Calculated properties

Calculations on TlRuCrO₆ (P3̄1c) with GGA-PBEsol (remark: doubtful: the cell isn't fully relaxed) yield a cell volume per atom of 12.0 Å³ per atom.
Calculations on Co₂Pt₃Ni₃ (Pm) with rev-vdW-DF2 yield a density of states within about 0.2 eV of the Fermi energy of 1.142 states/eV per atom, a spin polarisation in the vicinity of the Fermi level of -59.69 % and a highest spin moment of any atom of 1.861 Bohr magnetons.
In the lab, C18H10Cl2N2O4 (P21/c) at ambient pressure shows a volume of 10.73 Å³/atom (305 K, diffraction). With rVV10, we obtain for C₁₈H₁₀Cl₂N₂O₄ (P2₁/c) (P = 3 GPa) a cell volume per atom of 9.0 Å³ per atom.
Calculations on Fe₂Pt₃Pd₇ (C2/m) with r²SCAN yield a density of states within about 0.4 eV of the Fermi energy of 0.827 states/eV per atom, a spin polarisation in the vicinity of the Fermi level of -30.44 %, a modulus of rigidity (Hill average) of 70.15 GPa, a polycrystalline Young's modulus (Hill) of 189.0 GPa, a highest spin moment of any atom of 3.573 Bohr magnetons and a polycrystalline Poisson's ratio ν (Hill average) of 0.347.